MgZn2-type Na2Ba: theory against experiment

Lattice constant a
- lab: 7.393 Å (diffraction)
- calculated, r2SCAN: 7.405 Å

Volume
- lab: 47.33 Å³/atom (diffraction)
- calculated, r2SCAN: 47.11 Å³/atom

Lattice constant c
- lab: 11.999 Å (diffraction)
- calculated, r2SCAN: 11.9 Å